BiSeI (bismuth selenide iodide) (space group Pnma) by optB88-vdW -> lattice parameter along the a axis 8.821 Å, unit cell dimension b 4.258 Å, c lattice constant 10.801 Å [lab value: a = 8.707, b = 4.22, c = 10.584 Å (on the paper's own axes)]
Ta2NiS5 (tantalum nickel sulfide) (space group Cmcm) by revPBE (remark: it relaxed far from the starting structure) -> lattice parameter along the a axis 3.455 Å, unit cell dimension b 17.326 Å, c lattice constant 15.297 Å [lab value: a = 3.415, b = 12.146, c = 15.097 Å (orthorhombic, earlier experimental structure determination, on the paper's own axes)]
BaAl4Se7 (space group Pc) by revPBE+D3 -> lattice parameter along the a axis 7.591 Å, unit cell dimension b 6.451 Å, c lattice constant 14.526 Å, crystallographic angle β 121.28 deg
alpha-Bi2O2(SeO3) by r²SCANh -> lattice parameter along the a axis 11.496 Å, unit cell dimension b 16.343 Å, c lattice constant 5.488 Å [lab value: a = 11.425, b = 16.244, c = 5.487 Å (293 K, diffraction, on the paper's own axes)]